Simulation summary

Compound	Space group	Method	Result	expt.
RbTi2(PO4)3	R-3c	HSE	lattice constant a 8.340 Å; lattice constant c 23.547 Å	a = 8.29, c = 23.53 Å (295 K, diffraction)
alpha-tin	-	r²SCAN	lattice constant a 6.566 Å	a = 6.49 Å (grey, 293 K)
pyrochlore Os<sub>2</sub>KO<sub>6</sub>	-	revTPSS	lattice constant a 10.159 Å	a = 10.099 Å (β-pyrochlore)
A15 GaCr<sub>3</sub>	Pm-3n	r²SCAN	lattice constant a 4.859 Å	a = 4.645 Å (Cr3Si type)
columbite-type nickel niobate	-	r2SCAN+rVV10	lattice constant a 13.994 Å; lattice constant b 5.663 Å; lattice constant c 5.000 Å	a = 14.023, b = 5.677, c = 5.018 Å (columbite, orthorhombic, 300 K, Pbcn setting, powder XRD, on the paper's own axes)
CsScSe<sub>2</sub>O<sub>6</sub>	Pnma	HSE	lattice constant a 17.896 Å; lattice constant b 5.622 Å; lattice constant c 7.135 Å	a = 17.48, b = 5.604, c = 6.992 Å (298 K, diffraction, on the paper's own axes)
marcasite-type chromium diantimonide	-	AM05	lattice constant a 5.966 Å; lattice constant b 6.789 Å; lattice constant c 3.229 Å	a = 6.025, b = 6.871, c = 3.271 Å (powder, X-ray diffraction, on the paper's own axes)
Sn<sub>3</sub>Zr<sub>5</sub>	P6<sub>3</sub>/mcm	r2SCANh	lattice constant a 8.508 Å; lattice constant c 5.780 Å	a = 8.461 Å (Mn5Si3 type)
half-Heusler hafnium nickel tin	F-43m	PBE0	lattice constant a 6.072 Å	a = 6.083 Å (quoted from Jeitschko)
K2Si4O9	P63/m	revTPSS	lattice constant a 6.649 Å; lattice constant c 9.593 Å	a = 6.612, c = 9.51 Å (diffraction)
C14 Laves phase NbFe2	P63/mmc	rVV10	lattice constant a 4.793 Å; lattice constant c 7.911 Å	a = 4.82, c = 7.87 Å (Laves, phase within Nd-Fe-B magnet alloy)
inverse spinel magnesium indium sulfide	Imma	GGA-PBE	lattice constant a 7.721 Å; lattice constant b 7.648 Å; lattice constant c 10.818 Å	-
rock salt lead selenide	-	PBE+D3	lattice constant a 6.133 Å	a = 6.147 Å (300 K)
uranium trialuminide	Pm-3m	revPBE+D3	lattice constant a 4.197 Å	a = 4.28 Å (L1_2 (AuCu3 type))
gadolinium arsenide	Fm-3m	rVV10	lattice constant a 5.927 Å	a = 5.854 Å
γ-germanium nitride	Fd-3m	vdW-DF2	lattice constant a 8.511 Å	a = 8.213 Å (γ, spinel)
orthorhombic PdS2	Pbca	revTPSS	lattice constant a 5.456 Å; lattice constant b 5.554 Å; lattice constant c 7.814 Å	a = 5.46, b = 5.541, c = 7.531 Å (powder, on the paper's own axes)
ytterbium dialuminide	Fd-3m	LAK	lattice constant a 7.862 Å	a = 7.884 Å (powder XRD)
tetragonal potassium superoxide	I4/mmm	SCAN	lattice constant a 3.842 Å; lattice constant c 6.596 Å	a = 4.033, c = 6.699 Å (tetragonal)
Co<sub>2</sub>Na<sub>7</sub>O<sub>6</sub>	C2/c	HSE	lattice constant a 14.524 Å; lattice constant b 5.779 Å; lattice constant c 10.600 Å; cell angle β 104.98 degrees	-
Nb2CAs MAX phase	P63/mmc	r2SCAN-L	lattice constant a 3.349 Å; lattice constant c 11.909 Å	a = 3.31, c = 11.9 Å (MAX phase)
thenardite (Na2SO4)	Fddd	PBE+D3	lattice constant a 5.867 Å; lattice constant b 9.767 Å; lattice constant c 12.330 Å	a = 5.868, b = 9.829, c = 12.302 Å (diffraction, on the paper's own axes)
B2 RuZr	Pm-3m	HSEsol	lattice constant a 3.225 Å	a = 3.25 Å (diffraction)
BiSbTeSe<sub>2</sub>	R3m	r2SCANh	lattice constant a 4.183 Å; lattice constant c 30.588 Å	a = 4.16, c = 29.41 Å (powder XRD of crushed crystals)